Simulation summary

r²SCAN predicts that Ni$_{11}$O$_{12}$ (No. 164) has a B$_0$ of 204 GPa.

HSE06+D3 gives RaSnSeS$_2$ (No. 62) a calculated band gap of 1.2 eV.

r2SCAN, harmonic gives Zn$_2$CoMn$_9$N$_{12}$ (No. 69) a min. optical phonon freq. at Γ (DFT-r2SCAN, neg. if imag.) of 129 1/cm, a highest zone-centre mode frequency from r²SCAN, neglecting LO–TO splitting of 627 1/cm, a minimum r2SCAN phonon frequency at cell-doubling zone-boundary points (negative if imaginary) of 75 1/cm, a softest unstable phonon frequency calculated with the r2SCAN functional (negative, or 0 if there is none) of 0 1/cm, a highest r2SCAN phonon frequency of 629 1/cm and an average phonon frequency ⟨ω⟩ calculated with r2SCAN of 326 1/cm.

rev-vdW-DF2 predicts that Ge$_2$Te$_3$ (No. 162) has a ΔH$_f$ of 0.0 eV/atom.

anisotropic Eliashberg theory in r2SCAN gives YZrB$_4$ (No. 191) (spin-orbit: if heavy) a T$_c$ (anisotropic Eliashberg, r2SCAN, any SOC correction included) of 0.0 K.

r²SCAN gives the (10-1) surface of ScMnCo2Si2 (P21/m) a WF of 3.8 eV.

r2SCAN+rVV10 predicts that PbMo$_4$Re$_2$Se$_8$ (No. 2) has a ΔH$_f$ of -0.6 eV/atom.

r²SCAN gives GaGe$_2$Si$_4$As (No. 25) a magnetic moment of 0.0 μB per atom.

r²SCAN gives Rb$_{10}$Cu$_2$Cd$_3$Sn$_3$Sb$_2$ (No. 63) a modulus of elasticity in shear of 7 GPa and a modulus of elasticity of 17 GPa.

r2SCAN+rVV10 gives AlRhSe3 (R3m) a B$_0$ of 47 GPa.

HSE06 gives ScAlF$_6$ (No. 148) (temperature: 300) a lattice thermal conductivity along the most conductive direction at 300 K from the Boltzmann transport equation with HSE06 of 5.85 W/(m·K), an isotopically pure mean κ$_L$ at 300 K (HSE06, BTE) of 5.74 W/(m·K), a HSE06-BTE ratio of four-phonon to total scattering for heat-conducting modes at T = 300 K of 22.2 %, a HSE06 BTE mean free path Λ$_{50}$ at 50% thermal conductivity accumulation at 300 K of 4.4 nm, an a-axis lattice thermal conductivity at 300 K (BTE, HSE06) of 5.69 W/(m·K) and a HSE06 phonon thermal conductivity in the b direction at 300 K from Boltzmann transport theory of 5.69 W/(m·K).

a symmetry test for piezoelectricity predicts that K2Ba2FeNb3O12 (R3m) has a maximum longitudinal piezoelectric stress coefficient of 0.00 C/m², a maximum longitudinal piezoelectric strain coefficient of 0.0 pC/N, an absolute c-axis piezoelectric strain coefficient d$_{33}$ of 0.0 pC/N, a maximum longitudinal piezoelectric voltage coefficient of 0.0 mV m/N, a largest shear piezoelectric strain constant of 0.0 pC/N and a hydrostatic charge constant (d$_h$) of 0.0 pC/N.

r²SCAN gives YBeC$_5$ (No. 38) a ΔH$_f$ of 0.0 eV/atom.

r2SCAN+rVV10 predicts that ZnBe$_3$Se$_4$ (No. 121) has a modulus of elasticity in shear of 48 GPa and a modulus of elasticity of 120 GPa.

r²SCAN predicts that a (101)-oriented surface of ScMnNi$_2$ (No. 123) has a WF of 3.9 eV.

HSE06 predicts that InMoTe$_2$Br (No. 29) has a calculated minimum direct energy gap of 1.55 eV and a calculated E$_g$ (with SOC) of 1.34 eV.

r2SCAN+rVV10 gives AgInSiSe4 (I-4) a modulus of elasticity in shear of 19 GPa and a modulus of elasticity of 49 GPa.

r²SCAN predicts that a (100)-oriented surface of TaCu$_3$Po$_4$ (No. 215) has an ionization potential of 4.2 eV.

r²SCAN predicts that a (0001)-oriented surface of Sr$_8$MnGe (No. 160) has a surface energy γ of 0.3 J/m2.

Meep, on r2SCAN with the gap of HSE06 predicts that TlAsO$_2$ (No. 57) has a wire-grid PER at 248 nm of 32.2 dB and a wire grid polarizer transmission (248 nm) of 42 %.

B3LYP predicts that MgAu$_2$O$_4$ (No. 88) has an ε$_∞$ of 6.11, a lowest optical phonon frequency ω$_{opt}$(Γ) of -57 1/cm and a highest Γ-point phonon frequency including LO–TO splitting of 685 1/cm.

r²SCAN gives NaTaTe$_2$ (No. 194) a magnetic moment of 0.0 μB per atom.

r2SCAN+U gives Mn2PtO6 (P42/mnm) a volume per atom of 10 Å³ per atom.

r2SCAN+U predicts that Sr$_4$CrV$_3$O$_{12}$ (No. 65) has a modulus of elasticity in shear of 116 GPa and a modulus of elasticity of 288 GPa.

r²SCAN gives Li$_2$AuTaTe$_4$ (No. 111) a volume per atom of 34 Å³ per atom.

r²SCAN gives BaAg$_2$Sn$_2$ (No. 139) a ΔH$_f$ of -0.4 eV/atom.

r²SCAN gives HfTi2Nb4 (R-3m) a volume per atom of 18 Å³ per atom.

r2SCAN+rVV10 predicts that ordered MgSe$_{0.5}$S$_{0.5}$ (No. 123) has a calculated band gap of 2.8 eV.

In the lab, PdSe (P42/mbc) shows a volume of 19.50 Å³/atom (153 K, diffraction). r²SCAN gives PdSe (No. 84) a volume per atom of 20 Å³ per atom.

r²SCAN predicts that Pd$_5$GaI$_2$ (No. 139) has a volume per atom of 21 Å³ per atom.

r²SCAN gives KBaYWO$_6$ (No. 129) a crystallographic density D$_x$ of 6.23 g/cm³ and an E$_{coh}$ per atom of 6.21 eV/atom.

r²SCAN gives a (010)-oriented surface of NaMoO$_2$ (No. 2) a surface energy γ of 2.1 J/m2.